Ag2CdGeTe2Se2 (C2) was studied in HSE06, where its calculated minimum direct energy gap equals 0.79 eV and its calculated energy gap including spin-orbit interaction equals 0.63 eV.

CaCdTi₂O₆ (R3, rhombohedral) was studied in r2SCAN, where its bulk modulus B equals 160 GPa.

Within the study of doping limits (r²SCAN, against HSE06's band edges), Ga$_{5}$As$_{3}$Te$_{3}$ (Pmm2, No. 25) is found to have an n-type doping limit below the conduction band minimum of 0.062 eV and a p-type dopability limit above the valence band edge of -0.75 eV.

Within r²SCAN+rVV10, CaCdSiSe$_{4}$ (Ama2, No. 40) is found to have a volume of 25 Å³ per atom.

the (110) Cu$_{2}$GeSeS$_{2}$ surface (Cmc2$_{1}$, No. 36) was studied in r2SCAN, where its E$_{surf}$ equals 0.4 J/m².

CuGa$_{2}$AsS$_{2}$ (I$\bar{4}$m2, No. 119) was studied in HSE06 with spin-orbit coupling where it matters, at 300 K, where its valence-band DOS effective mass m$_{d}$* from HSE06 equals 0.76 m₀.

the (112) ordered Ge$_{0.5}$Si$_{0.5}$S$_{2}$ surface (I$\bar{4}$, No. 82) was studied in r²SCAN+rVV10, where its E$_{surf}$ equals 0.8 J/m².

indium monosulfide (Pnnm, No. 58) was studied in r2SCAN (remark: no self-trapped carrier was found), where its stabilisation energy of the self-trapped hole relative to the delocalised hole equals 0.00 eV.

Within r2SCAN, α-boron suboxide is found to have an E$_{f}$ of -0.8 eV/atom.

Within r2SCAN, TmFe₃Si₂ (Pmmn, orthorhombic) is found to have a bulk modulus B of 125 GPa.

Sc4Te3 (Cmmm) was studied in linear response in LDA, where its largest Stoner product equals 0.93.

MgZnSn2As4 (I-4) was studied in r²SCAN+rVV10, where its Wulff shape elongation equals 1.03, its flatness of the crystal's equilibrium form equals 1, its Wulff area ratio A$_{hkl}$/A$_{total}$ for the dominant form equals 32 %, its Wulff-averaged surface energy equals 0.81 J/m², its formation energy of a 5-nanometer particle equals -0.151 eV/atom and its ECS sphericity equals 0.96.

the (10$\bar{1}$) rocksalt-derived Mg$_{2}$NbN$_{3}$ surface (C2/m, No. 12) was studied in r2SCAN, where its valence band maximum below the vacuum level equals 4.5 eV.

Within RPBE, the (011) YbZn$_{2}$ surface (Imma, No. 74) (remark: relaxed again to a volume 10% larger than its try's) is found to have a ΔE_C (RPBE) of 2.67 eV.

Bi$_{2}$Sn$_{3}$O$_{9}$ (P6$_{3}$/m, No. 176) was studied in HSE06, where its volume equals 18 Å³ per atom.

Within r2SCAN, Nb$_{4}$Ga$_{2}$C (F$\bar{4}$3m, No. 216) is found to have a bulk modulus B of 205 GPa.

YbAu$_{3}$ (Pmmn, No. 59) was studied in PBEsol, where its shear modulus equals 24 GPa and its Young's modulus E equals 66 GPa.

Within r2SCAN, NdBi$_{2}$AuO$_{4}$ (P4/mmm, No. 123) is found to have a ρ of 9.74 g/cm³ and a formation energy ΔE$_{cp}$ relative to the most competing phases of 76 meV atom⁻¹.

ScCoAl (Cmcm, No. 63) was studied in r2SCAN, where its bulk modulus B equals 113 GPa.

ZrTa$_{2}$Se$_{6}$ (C2/m, No. 12) was studied in r²SCAN+D4, where its E$_{f}$ equals -1.1 eV/atom.

Within r2SCAN, the (110) surface of Sc2CoIn (Fm-3m) is found to have a r2SCAN molecular adsorption energy of H$_{2}$O of -1.17 eV.

Within r²SCAN+rVV10, the (110) M'-gadolinium tantalate surface is found to have a semilocal ionization energy of 7.86 eV and a depth of the conduction band minimum below the vacuum level in semilocal DFT of 3.36 eV.

Within a Pourbaix diagram (r²SCAN, with tabulated energies of ions and oxides), D022 TiAl3 (I4/mmm) (pH: 7) is found to have a Pourbaix decomposition energy at pH 7 and 1.23 V of 8.06 eV/atom, a fraction of non-O, non-H atoms dissolved or released as gas at pH 7 and 1.23 V of 0.00 % and a volume of oxygen-bearing solid decomposition products relative to the original volume at 1.23 V and pH 7 of 2.7.

the (20$\bar{2}$1) GdPd$_{2}$Al$_{3}$ surface (P6/mmm, No. 191) was studied in r2SCAN, where its work function φ equals 4.0 eV.